formula  symmetry  case  experiment  theory  volume [Å^3/atom]
Al2BP3  Imm2  under biaxial strain of +1.5% in the (001) plane  -  SOGGA11  17.4
Pd5SnSi  P4/mmm  -  -  r2SCAN meta-GGA  15.7
CsI2  C2/m  -  -  HSE06 hybrid DFT  59.3
Hg2Zn4S3Se3  P3m1  +1% uniaxial strain parallel to [0001]  -  HSE06 hybrid DFT  23.6
Sn4CdS3Se2  I4mm  -  -  DFT (PBEsol)  24.0
TaW2Mo  Imm2  -  -  r2SCAN meta-GGA  16.3
V3N  P6322  -  -  PET-OMat-S (machine-learned potential)  11.5
MgHfN2  Pnma  -  -  r2SCAN meta-GGA  12.9
Ag2TlGaSSe3  P1  -  -  HSE06 hybrid DFT  26.3
Mo2BGe  P63/mmc  -  -  r2SCAN meta-GGA  13.5
KLaCs2I6  R3  -  -  r2SCAN meta-GGA  53.1
Sc6As2PSe3  C2/m  -  -  AM05  19.5
Ta3VPt4  I4/mmm  -  -  HISS  15.4
Pd2InTi  P4/mmm  -  -  DFT (PBEsol)  16.4
ordered Mg0.5Zn0.5Se  R-3m  under biaxial strain of -1.2% in the (10-10) plane  -  DFT-LDA  18.8
Sr2ZrO4  Pbam  -  -  r²SCAN+rVV10  14.8
Pt2CuAl2  P3m1  -  -  DFT (PBEsol)  15.5
Ca2SnGeSe4  P2/m  under biaxial strain of -0.75% in the (001) plane  -  DFT-LDA  24.2
wurtzite SiC  -  under biaxial strain of +0.8% in the (11-20) plane  unstrained SiC (P63mc): volume = 10.34 Å³/atom (diffraction)  r2SCAN meta-GGA  10.5
Au2Ag3  Immm  -  -  SevenNet-l3i5 (machine-learned potential)  18.1
SrZnSi  P63/mmc  -  -  TM  23.2
1T-TaS2  P-3m1  -  TaS2 (Fmm2): volume = 35.06 Å³/atom (diffraction)  LDA+SOC  17.9
BaAg2Se2  I4/mmm  -  -  DFT (PBEsol)  23.8
Cd2HgZnS4  R3m  +2% uniaxial strain parallel to [1-100]  -  vdW-DF-C09  24.0